Simulation summary

At the r2SCAN level, TaNbN3 [R-3] shows a density of 9.09 g/cm³, an energy above competing phases of 126 meV/atom, a cohesive energy of 6.87 eV/atom and a states at Fermi level of 0.43 per eV per atom.
At the r2SCAN+rVV10 level, a chalcopyrite-type CuPN2(102) slab shows a surface energy of 1.93 J/m².
According to HSE06, AlSbO4 (aluminum antimonate) [I41md, #109] (temperature: 300) has a lattice thermal conductivity along c at 300 K by the Boltzmann equation in HSE06 of 31.00 W/(m K).
At the r2SCAN level, Fe3 Ir3 Rh2 [P4/mmm, #123] shows a shear modulus of 136 GPa and a Young's modulus of 348 GPa.
According to HSE06, Hg1 Te6 [C2, #5] has a computed band gap of 1.13 eV.
At the Boltzmann equation in r2SCAN level, K2PbUO6 [Fm-3m] (temperature: 300) shows a mean lattice thermal conductivity at 300 K by the Boltzmann equation in r2SCAN of 4.12 W/(m K), a lattice thermal conductivity in its worst direction at 300 K by the Boltzmann equation in r2SCAN of 4.12 W/(m K), a ratio of the best direction's lattice thermal conductivity to the worst's at 300 K by the Boltzmann equation in r2SCAN of 1.00, a mean width of the phonons, as a share of their frequency, at 300 K by the Boltzmann equation in r2SCAN of 4.82 % and a share of the lattice thermal conductivity that is tunnelling between modes at 300 K by the Boltzmann equation in r2SCAN of 12.26 %.
According to r2SCAN+rVV10, the (001) surface of NdBiTe [P4/nmm] has a surface energy of 0.55 J/m².
At the Boltzmann equation in r2SCAN level, Al1 Cu1 S1 Se1 [I212121, #24] shows a share of the lattice thermal conductivity that is tunnelling between modes at 300 K by the Boltzmann equation in r2SCAN of 2.39 %, a ratio of the best direction's lattice thermal conductivity to the worst's at 300 K by the Boltzmann equation in r2SCAN of 1.04, a lattice thermal conductivity in its worst direction at 300 K by the Boltzmann equation in r2SCAN of 5.00 W/(m K), a mean width of the phonons, as a share of their frequency, at 300 K by the Boltzmann equation in r2SCAN of 2.73 % and a mean lattice thermal conductivity in r2SCAN at 300 K of 5.1 W/(m K).
At the Meep, on r2SCAN+rVV10 level, As1 Se1 Ta1 [Immm, #71] shows a wire-grid extinction ratio at 365 nm of 42.3 dB and a wire-grid transmittance at 365 nm of 62 %.
According to rev-vdW-DF2, Bi1 C4 F3 K4 O12 S1 Sr3 [Pmm2, #25] has a net moment of 0.00 μB per atom.
According to PBEsol, a Hf1 Nb3 Ti2(100) slab [Cmmm, #65] has a surface energy of 2.02 J/m².
According to r2SCAN, O6 Ru2 Ti1 [P21212, #18] has a computed least direct gap of 0.29 eV.
At the r2SCAN+U, with HSE06's ε∞ level, Ca1 Fe3 Na4 O16 P4 [P-1, #2] shows a static permittivity of 11.7.
According to r2SCAN+rVV10, a 2H-tantalum ditelluride(0001) slab has a surface energy of 0.18 J/m².
At the HSE06 level, Al1 N4 P1 Zn2 [Pmn21, #31] shows a computed band gap of 4.21 eV.
At the r2SCAN+DMFT at 600 K with no U on the anions level, CuCrS2 (copper chromium disulfide) [R-3m, #166] shows a photon energy at which an insulator's absorption reaches 5 per μm by DMFT of 1.4 eV, a solar absorptance of an insulator's 200 nm film by DMFT of 69 %, an absorption coefficient at 633 nm by DMFT of 20.9 per μm and a reflectance at 633 nm by DMFT of 35 %.
According to r2SCAN, Ge2 Mn1 O6 [P42/mnm, #136] (temperature: 300, grain: 20) (remark: without scattering by spins) has a lattice thermal conductivity in its best direction at 300 K by the Boltzmann equation in r2SCAN of 44.08 W/(m K), a mean lattice thermal conductivity with one isotope of each element at 300 K by the Boltzmann equation in r2SCAN of 37.26 W/(m K), a lattice thermal conductivity along a at 300 K by the Boltzmann equation in r2SCAN of 31.45 W/(m K), a lattice thermal conductivity along b at 300 K by the Boltzmann equation in r2SCAN of 31.45 W/(m K) and a lattice thermal conductivity along c at 300 K by the Boltzmann equation in r2SCAN of 44.08 W/(m K).
At the r2SCAN level, Cu4 S5 Si1 [I-4, #82] shows a least plasma energy over polarisations of 2.55 eV, a ratio of the second-greatest to the greatest of the three principal plasma energies of 0.90, a share of sunlight that a flat surface absorbs of 64 %, a transmittance of daylight through a film 200 nm thick of 30 %, a plasmonic quality −ε1/ε2 at 555 nm of 0.00 and a reflectance at 555 nm of 10 %.
Measurements on Cd (P63/mmc) find a volume of 21.59 Å³/atom (diffraction). According to r2SCAN+rVV10, face-centered cubic cadmium has a volume of 21.1 Å³ per atom.
According to r2SCAN, C1 Hf3 Mg1 N3 [Pm-3m, #221] has an energy of formation of -1.65 eV per atom.
According to HSE06, B1 Bi1 Mg1 O6 Si1 [P21/c, #14] has a volume of 10.5 Å³ per atom.
At the r2SCAN level, Ba1 Bi1 O6 Sr1 Zn1 [F-43m, #216] shows a bulk modulus of 105 GPa.
At the r2SCAN level, As1 Pt6 S11 [P2/m, #10] (temperature: 300) shows a lattice thermal conductivity in its best direction at 300 K by the Boltzmann equation in r2SCAN of 87.37 W/(m K), a mean lattice thermal conductivity with one isotope of each element at 300 K by the Boltzmann equation in r2SCAN of 43.45 W/(m K), a share of the heat-carrying phonons' scattering that is by four-phonon collisions at 300 K by the Boltzmann equation in r2SCAN of 6.5 %, a free path beyond which half of the heat is carried at 300 K by the Boltzmann equation in r2SCAN of 167.5 nm, a lattice thermal conductivity along a at 300 K by the Boltzmann equation in r2SCAN of 31.84 W/(m K) and a lattice thermal conductivity along b at 300 K by the Boltzmann equation in r2SCAN of 87.37 W/(m K).
According to r2SCAN, Ca1 Nd1 O2 [I41/amd, #141] (remark: 4f moments left out) has a net moment of 0.00 μB per atom.